First-principles data

CeIr2B2 [Fddd] by PBE => atomic volume 15.1 Å^3/atom [expt.: volume 15.02 Å³/atom (diffraction)]
Sr2CoInO5 [Ima2] by r2SCAN => atomic volume 13.6 Å^3/atom
SbPS4 (antimony thiophosphate) [I41] by PBE => atomic volume 32.3 Å^3/atom [expt.: SbPS4 (P-1): volume 25.58 Å³/atom (293 K, diffraction)]
Ni2In3 [P-3m1] by r2SCAN => atomic volume 17.6 Å^3/atom [expt.: volume 17.65 Å³/atom (diffraction)]
Mg2Ni3Ge [R-3m] by r2SCAN => atomic volume 13.4 Å^3/atom
Na2SnS3 [C2/m] by HSEsol => atomic volume 20.7 Å^3/atom
SrMoF6 [I4/m] by r2SCAN => atomic volume 20.8 Å^3/atom
MgRhGa [P4/nmm] by PBEsol => atomic volume 17.2 Å^3/atom
FeB-type YNi [Pnma] by PBE => atomic volume 20.3 Å^3/atom [expt.: volume 20.34 Å³/atom (diffraction)]
LaCu5Al3 [Cmcm] by r2SCAN => atomic volume 16.4 Å^3/atom
MnCo2Zn [Fm-3m] by r2SCAN => atomic volume 11.7 Å^3/atom
IrCuGe [Fdd2] by r2SCAN => atomic volume 13.5 Å^3/atom
La2MgCu2 [P4/mbm] by r2SCAN => atomic volume 24.7 Å^3/atom [expt.: volume 24.86 Å³/atom (diffraction)]
TiBeGe [P4/nmm] by r2SCAN => atomic volume 13.3 Å^3/atom
FeBrF2 [P4/nmm] by r²SCAN+U => atomic volume 20.2 Å^3/atom
TmOBr [P4/nmm] by r2SCAN => atomic volume 20.4 Å^3/atom
Ba2ZrGeO6 [P63/mmc] by r2SCAN => atomic volume 13.8 Å^3/atom
Rh4Be5 [P-31m] by r2SCAN => atomic volume 10.4 Å^3/atom
Pt2C2O2Cl3 [P1], no spin by r²SCAN+D4 => atomic volume 19.5 Å^3/atom
Na2ZnAl2O5 [C2/m] by r2SCAN => atomic volume 9.5 Å^3/atom
TaPd6In [P4/mmm] by r2SCAN => atomic volume 15.6 Å^3/atom
WICl2 [Fdd2] by r²SCAN+U => atomic volume 30.8 Å^3/atom
cubic sodium tetraselenophosphate [I-43m] by HSEsol => atomic volume 23.7 Å^3/atom
LiGeBO4 [I-4] by r2SCAN => atomic volume 10.0 Å^3/atom [expt.: volume 9.99 Å³/atom (diffraction)]
IrSeBr [P21/m] by r²SCAN+D4 => atomic volume 22.9 Å^3/atom
Ba2BiScO6 [Fm-3m] by PBE => atomic volume 15.1 Å^3/atom
PbMnO3 (lead manganite) [P4mm] by r²SCANh => atomic volume 12.0 Å^3/atom
Nb3SeI6 [Cm] by r²SCAN+rVV10 => atomic volume 31.1 Å^3/atom
Mn2Ni4GaGe [P4/mmm] by r2SCAN => atomic volume 12.0 Å^3/atom
MgScO(BO3) [Cm] by PBE => atomic volume 10.4 Å^3/atom
Mg3Zr4In13 [P4/m] by r2SCAN => atomic volume 22.2 Å^3/atom
Ti2InB2 [P-6m2] by r2SCAN => atomic volume 12.9 Å^3/atom